[PET-OMat-S (machine-learned potential)] Hf2Ta3C5 (R-3m), under uniaxial strain of +1% in the [1-100] direction: volume = 12 A^3/atom
[PET-MAD-S 1.6 (machine-learned potential)] CoNi3Si4 (Pm): volume = 12 A^3/atom
[RPBE] CsCl-type RuSi: N(E) within ~0.2 eV of E_F = 0.132 states/eV per atom
[DFT-r2SCAN] MgEu (Pm-3m), -2% uniaxial strain along [001]: magnetization M = 3.6 Bohr magnetons per atom
[DFT-PBEsol] NaGaS2 (I4/mcm) (remark: doubtful): ⟨d_NN⟩ (S site, 2-fold coordination) = 2.318 angstrom
[DFT-PBEsol] Cs2LiGaH4F2 (C2/m): softest optical mode frequency at q = 0 (negative if unstable) = 50.18 1/cm, one-third of the trace of the high-frequency dielectric tensor = 3.202, directionally averaged long-wavelength refractive index = 1.789
[DFT-PBE] Sn3ZnSeTe3 (R3m): volume = 40 A^3/atom
[SevenNet-0 (machine-learned potential)] ordered PbZr0.5Ti0.5O3 (Pmm2), -2.25% isotropic strain within the (001) plane: volume = 15 A^3/atom
[DFT-PBE] tetragonal Pt2Si: softest optical mode frequency at q = 0 (negative if unstable) = 128.9 1/cm
[DFT-r2SCAN] In3PAs2 (Imm2) (remark: without LO-TO splitting): highest Γ-point phonon frequency = 310 1/cm
[DFT-r2SCAN] Ag2HOI (Pnma): harmonic average of the effective mass of holes over crystal directions = 1.725 mₑ
[DFT-PBEsol] Ge3SiC (R3m), under uniaxial strain of -2% in the [0001] direction: strain energy per atom = 4.905 meV per atom, uniaxial stress (+ tensile, − compressive) = -4.351 GPa
[DFT (LDA)] HfSSe, two-dimensional structure: E_vac − E_CBM = 5.3 eV
[DFT-PBEsol] rock-salt CdTe (Fm-3m): crystal density = 7.386 g/cm3, avg. NN distance r_NN = 2.999 angstrom, cell parameter a = 5.998 angstrom, ⟨d_NN⟩ (Cd site, 6-fold coordination) = 2.999 angstrom; vs expt.: CdTe (zincblende, F-43m): density 5.87 g/cm³
[DFT-r2SCAN] TiTaCN (P4/mmm): calculated bandgap energy = 0.0 eV
[DFT-PBEsol] Fe3Au (Pm-3m): formation energy from the elements = 0.1 eV/atom
[rev-vdW-DF2] hcp Pd, +2% (10-10) biaxial strain, out-of-plane dimension fixed (remark: doubtful): mean Fermi velocity ⟨v_F⟩ = 2.361 10⁵ m/s
[rev-vdW-DF2] HfSi4C5 (R3m) (remark: doubtful): harmonic average of the effective mass of holes over crystal directions = 1.469 mₑ
[DFT-PBE] Li2ZnTiH8 (P-1), +1.5% uniaxial strain along [001]: conduction-band effective mass = 1.41 mₑ
[DFT-r2SCAN] Bi2Pb2O7 (Fd-3m): crystal density = 9.117 g/cm3, avg. NN distance r_NN = 2.207 angstrom, cell parameter a = 11.12 angstrom, ⟨d_NN⟩ (Bi site, 6-fold coordination) = 2.132 angstrom
[LAK] CoNiAu2Sn4 (P2/m): N(E) within ~0.2 eV of E_F = 0.427 states/eV per atom
[DFT-r2SCAN] Co3PO4F3 (R3): largest local magnetic moment (spin contribution) = 2.700 Bohr magnetons
[DFT-PBEsol] ordered Ga0.75Al0.25As0.75Sb0.25 (Cm): cell parameter a = 13.55 angstrom, unit-cell parameter b = 4.090 angstrom, lattice constant c = 7.078 angstrom, crystal density = 5.011 g/cm3, avg. NN distance r_NN = 2.471 angstrom, lattice angle β of the conventional cell = 100.1 °
[RPBE] CaFeSi2O6 hedenbergite, +2% isotropic strain within the (100) plane: magnetization M = 0.4 Bohr magnetons per atom
[PBEsol+D3(BJ)] CuCl2 (P-3m1): volume = 18 A^3/atom; vs expt.: CuCl2 (C2/m): volume 21.92 Å³/atom (diffraction)
[DFT-PBEsol] SrGa4 (I4/mmm): N(E) within ~0.2 eV of E_F = 0.215 states/eV per atom, Drude plasma energy ħω_p averaged over directions = 4.715 eV, unscreened plasma energy in the basal plane = 5.375 eV, free-carrier plasma energy in the c direction = 2.987 eV, direction-averaged ρλ = 22.29 10⁻¹⁶ Ω m², resistivity–mean free path product in the basal plane = 17.77 10⁻¹⁶ Ω m²
[LAK] Pb2ScTaO6 (P4/mmm), at 8 GPa: calculated bandgap energy = 2.6 eV
[DFT-PBEsol] B20 CoSi: softest optical mode frequency at q = 0 (negative if unstable) = 203.1 1/cm
[DFT-PBEsol] PbGeCTe, two-dimensional structure, +2% in-plane biaxial strain (remark: doubtful): strain energy per atom = 13.54 meV per atom
[PBE+D3(BJ)] Mg4GeBr4 (P-43m) (remark: doubtful; without LO-TO splitting): highest Γ-point phonon frequency = 250 1/cm
[DFT-r2SCAN] PbBi2ZrO6 (Pmm2): formation energy from the elements = -1.8 eV/atom
[PW91] ordered Ge0.5Si0.5SSe (C2): calculated minimum direct band gap = 1.701 eV